## Na4LiF5 (space group I4/mmm)
r²SCAN results
volume: 11 Å³/atom

## Ba4La2Co6O13 (space group Fmmm)
r²SCAN results
largest spin moment on one atom: 2.500 μB

## tetragonal InGa$_5$Sc$_2$N$_8$ (indium gallium scandium nitride) (space group P$\bar{4}$2m), uniaxial [001] strain of +2%
r²SCAN+rVV10 results
computed smallest direct gap: 2.370 eV

## monoclinic NbGaS$_2$Se$_2$ (space group Pm)
DFT-LDA results
remark: doubtful: it includes the strain energy of another functional's geometry
formation energy: -0.7 eV/atom

## Rb2TeCl3Br3 (space group R3m), +1.5% uniaxial strain along [11-20]
MACE-MPA-0 (machine-learned potential) results
volume: 36 Å³/atom

## Zr2AgC (space group P63/mmc)
PET-OMat-S (machine-learned potential) results
shear modulus (Hill average): 44.77 GPa
Young's modulus (Hill average): 118.2 GPa
elastic constant C11: 196.8 GPa
elastic constant C12: 75.99 GPa
elastic constant C13: 71.24 GPa
elastic constant C33: 162.9 GPa

## cubic Sr$_2$CoWS$_6$ (strontium cobalt tungsten sulfide) (space group Fm$\bar{3}$m)
PET-OMat-S (machine-learned potential) results
elastic constant C11: 60.59 GPa
elastic constant C12: 62.31 GPa
elastic constant C44: 21.37 GPa

## ScBiFe2O6 (space group R3)
SevenNet-l3i5 (machine-learned potential) results
bulk modulus: 137 GPa

## Na4Cl3Br (space group I4/mmm), +1.5% biaxial strain in the (100) plane
GGA-PBE results
volume: 25 Å³/atom

## monoclinic ordered W$_{0.5}$Mo$_{0.5}$O$_3$ (space group P2$_1$), -1% (001) biaxial strain
PBE0@PBE results
computed smallest direct gap: 3.588 eV

## trigonal ordered Ga$_{0.125}$Al$_{0.875}$N (space group P3m1), pressure: 1.5 GPa
GGA-PBE results
lattice constant a: 3.132 Å
lattice constant c: 20.14 Å
density: 3.599 g/cm³
mean distance to the nearest neighbour: 1.904 Å
shortest distance from Ga to its first shell of neighbours: 1.931 Å
longest distance from Ga to its first shell of neighbours: 1.984 Å

## Al2GaNP2 (space group P3m1)
GGA-PBE results
lowest optical phonon at the zone centre (negative if imaginary): 86.67 cm⁻¹

## SnSe, sheet
SCAN results
computed smallest direct gap: 0.900 eV

## orthorhombic Ti$_3$SiO$_8$ (space group Cmmm), applied [010]–[100] shear of +3.6%
RPBE results
computed smallest direct gap: 1.562 eV

## Li3N (space group P6/mmm), +2% biaxial strain in the (0001) plane
GGA-PBEsol results
volume: 11 Å³/atom
experimental value: unstrained Li3N (P6/mmm): volume = 11.36 Å³/atom (diffraction)

## monoclinic Co$_4$HfZrSi$_4$ (cobalt hafnium zirconium silicide) (space group C2/m), uniaxial [100] strain of -3%
SevenNet-0 (machine-learned potential) results
energy relative to the unstrained cell: 6.107 meV/atom
uniaxial stress, positive in tension: -4.776 GPa